Task: estimate the PBEsol result for trigonal NbVN2 in P3m1.
Answer: atomic volume 12 Å³/atom

Q: What does PBEsol give for alpha-GeTe in R3m (-1.6% biaxial strain in the (11-20) plane)?
A: The unit cell dimension a is 4.121 Å, the unit-cell parameter c is 10.32 Å, the crystallographic density Dx is 6.501 g cm⁻³, the mean nearest-neighbor separation is 2.809 Å, the min. Ge–1NN distance is 2.809 Å and the maximum first-shell Ge–neighbour separation r_max is 3.094 Å.
When unstrained GeTe (R3m) is measured, a = 4.16, c = 10.677 Å (powder XRD) and the density is 6.2 g/cm³ (approximate).

Task: estimate the PBE result for ZrTi2Cd2Sn2 in Fmmm.
Answer: formation energy per atom -0.2 eV atom⁻¹

Task: estimate the PBEsol result for CrTiCN in R3m (+2% biaxial strain in the (0001) plane) (remark: not the ground state).
Answer: out-of-plane strain ε⊥ for the (0001) orientation -1.323 %

Task: estimate the PBE+D3(BJ) result for alpha-quartz SiO2.
Answer: bulk elastic modulus 50 GPa
In the lab, it shows a bulk modulus of 38 GPa (trigonal, polycrystal, 293 K).

Task: estimate the GFN1-xTB (tight binding) result for monoclinic Mo3VS7Se in Cm (pressurized to 6 GPa).
Answer: atomic volume 16 Å³/atom

Task: estimate the vdW-DF-cx result for monoclinic TaW3S7Te in Cm.
Answer: atomic volume 19 Å³/atom

Task: estimate the PBE result for L12 PdNi3 in Pm-3m.
Answer: bulk elastic modulus 185 GPa

Q: What does PBE give for tetragonal TaCoAl2 in I-4m2 (remark: doubtful: it includes the strain energy of another functional's geometry)?
A: The formation energy per atom is -0.2 eV atom⁻¹.

Q: What does r²SCAN give for Ba2CoS2Br2 in I4/mmm (no spin) (remark: doubtful)?
A: The average DOS within approximately ±0.4 eV of the Fermi level is 0.639 states/eV per atom.

Q: What does PBEsol give for cubic ordered LiBr0.75Cl0.25 in Pm-3m (under +3.38% shear between [001] and [110])?
A: The electron band mass is 0.37 m0.

Task: estimate the PET-MAD-S 1.6 (machine-learned potential) result for hexagonal BaAlGa in P-6m2 (remark: without LO-TO splitting).
Answer: highest-frequency Γ mode without LO–TO splitting 263 1/cm

Q: What does PBEsol give for RuIr4Co3 in P2 (+2.25% shear strain between [001] and [010])?
A: The magnetic moment per atom is 0.4 μ_B/atom.

Q: What does PBEsol give for L10 FePd in P4/mmm (spins alternating (100) planes)?
A: The average DOS within approximately ±0.4 eV of the Fermi level is 1.090 states/eV per atom, the maximum site-projected spin moment is 2.886 μB and the total energy with respect to the ferromagnetically initialised solution is 96.65 meV per Fe atom.
Experimentally, FePd (P4/mmm) has an ordered moment of 3.01 μB (for Fe, extrapolated from room temperature to 0 K, by neutron diffraction).

Task: estimate the rev-vdW-DF2 result for LiBiNF in P3m1.
Answer: atomic volume 16 Å³/atom

Q: What does HSE06@PBE give for trigonal SnO2 in P3221?
A: The theoretical band gap is 3.3 eV.
Measurements on SnO2 (P42/mnm) find a band gap of 3.64 eV.

Q: What does MACE-MPA-0 (machine-learned potential) give for tetragonal Ge2Si in I4/mmm (remark: doubtful: it includes the strain energy of another functional's geometry)?
A: The formation energy per atom is 0.4 eV atom⁻¹.

Q: What does vdW-DF2 give for monoclinic Ca2Ag3Ga3 in Pm (remark: doubtful: it includes the strain energy of another functional's geometry)?
A: The formation energy per atom is -0.3 eV atom⁻¹.

Q: What does PBEsol give for trigonal Ga3N2As in P3m1?
A: The average DOS within approximately ±0.2 eV of the Fermi level is 0.141 states/eV per atom.

Task: estimate the PBE result for monoclinic Cu2PbO2 in C2/c.
Answer: electron band mass 0.43 m0

Task: estimate the PBE+D3(BJ) result for tetragonal GaPO4 in I-4.
Answer: theoretical Eg (direct) 4.910 eV
Measurements on GaPO4 (P3121) find a band gap of 7.1 eV.

Task: estimate the RPBE+D3 result for zinc-blende GaSb in F-43m (+3% biaxial strain in the (001) plane).
Answer: atomic volume 30 Å³/atom

Q: What does LDA give for Sr2AsF in P4/mmm (-2% biaxial strain in the (001) plane)?
A: The lowest zone-centre optic mode frequency (negative when imaginary) is -33.33 1/cm.

Task: estimate the PBE result for a two-dimensional (2D) nanosheet of Sn2PtS4Se2.
Answer: ionization potential (IP) 6.3 eV

Q: What does PET-OMat-S (machine-learned potential) give for Ag3Cu3In2 in Pm?
A: The formation energy per atom is 0.0 eV atom⁻¹.

Task: estimate the rev-vdW-DF2 result for monoclinic ordered TiSe0.5Te1.5 in P21/m.
Answer: theoretical band gap 0.0 eV

Task: estimate the PBE+D3(BJ) result for rhombohedral Sr2N in R-3m.
Answer: atomic volume 29 Å³/atom

Task: estimate the HSE06 result for trigonal In2AlAsSb2 in P3m1 (cell parameters taken from In2GaAsSb2).
Answer: theoretical band gap 0.0 eV

Q: What does LDA give for orthorhombic ordered Zr0.5Ti0.5O2 in Cmmm (+3.6% (001) biaxial strain)?
A: The atomic volume is 12 Å³/atom.

Task: estimate the LDA result for monoclinic Cd3SiGe2N6 in C2/m.
Answer: atomic volume 10 Å³/atom

Q: What does r²SCAN give for rhombohedral PtCu6 in R-3m (-3% (0001) biaxial strain)?
A: The out-of-plane strain ε⊥ for the (0001) orientation is 2.436 %.

Task: estimate the PBE result for beta1-Ni3Si.
Answer: lowest zone-centre optic mode frequency (negative when imaginary) 208.1 1/cm